Calculated properties

Calculations on a neutral Pb-site vacancy in BaPb2S3 [P-3m1] (24-atom cell) with DSH yield a computed largest gap near E_F of 1.151 eV and a computed E_LUMO − E_HOMO of 0.944 eV.

Calculations on InGa3AlSb5 [P1] with B1WC yield a computed largest gap near E_F of 0.947 eV and a computed E_LUMO − E_HOMO of 0.947 eV.

With DD-r²SCANH, we obtain for Ba-site Sr (8-fold site) in Ba2Sc2O5 [P4/mmm] (1 in 8) a computed largest gap near E_F of 3.765 eV and a computed E_LUMO − E_HOMO of 3.765 eV.

With r²SCAN+D3(BJ), we obtain for In5Ga3Se8 [Pm] a computed largest gap near E_F of 0.861 eV and a computed E_LUMO − E_HOMO of 0.861 eV.

Calculations on a neutral Al-site vacancy (next to 3 As and 1 P) in Ga3Al3P4As2 [Cm] (36-atom cell) with hybrid DFT (HSE06) (remark: doubtful: a missing or small moment may come from starting with too little spin, or none) yield a computed largest gap near E_F of 1.601 eV and a computed E_LUMO − E_HOMO of 0.000 eV.

Calculations on ordered In2S1.5Se1.5 [Cm] with hybrid DFT (HSE06) yield a computed largest gap near E_F of 1.790 eV and a computed E_LUMO − E_HOMO of 1.790 eV.

Calculations on Cu-site Hf (site 1 of 2) in kesterite-type copper zinc tin selenide (1 in 10) with DFT (r2SCAN) yield a computed largest gap near E_F of 0.225 eV and a computed E_LUMO − E_HOMO of 0.000 eV. Measurements on undoped Cu2ZnSnSe4 (I-4) find a band gap of 1.0 eV.

Calculations on Na-site Ca (site 2 of 2) in Na3Sn2F6Cl [R-3c] (1 in 6) with hybrid DFT (HSE06) (remark: doubtful: the cells may be in different spin or electronic states, so their differences needn't come from the stated change) yield a computed largest gap near E_F of 2.036 eV, a net spin magnetization integrated over the cell of 0.000 Bohr magnetons and a highest spin moment of any atom of 0.000 Bohr magnetons. Experiment gives undoped Na3Sn2F6Cl (R-3c) a band gap of 3.88 eV (UV-vis-NIR diffuse reflectance).

With CAM-B3LYP+SOC, we obtain for a neutral Te-site vacancy (site 4 of 5) in ordered GeSb2S1.5Te2.5 [Cm] (42-atom cell) a computed largest gap near E_F of 1.194 eV and a computed E_LUMO − E_HOMO of 1.194 eV.

Calculations on Al-site Mn in zinc-blende aluminium nitride (1 in 27) with SCAN0 (remark: doubtful: differences from other cells or methods may come from unequal k-meshes, smearings or other settings) yield a computed largest gap near E_F of 2.044 eV and a computed E_LUMO − E_HOMO of 1.630 eV. Measurements on undoped AlN (zinc blende, F-43m) find a band gap of 5.34 eV (indirect).

With DFT (PBEsol), we obtain for W-site Hf in scheelite strontium tungsten oxide [I4_1/a] (12.5% Hf) a computed largest gap near E_F of 3.950 eV and a computed E_LUMO − E_HOMO of 0.000 eV.

With hybrid DFT (HSE06), we obtain for S-site P (site 6 of 8) in ordered Cd0.125Zn0.875S [Pm] (1 in 16) (remark: doubtful: the k-mesh, or the interpolation on it, may be too coarse) a computed largest gap near E_F of 1.816 eV, a computed E_LUMO − E_HOMO of 0.000 eV, a net spin magnetization integrated over the cell of 1 Bohr magnetons and a highest spin moment of any atom of 0.274 Bohr magnetons.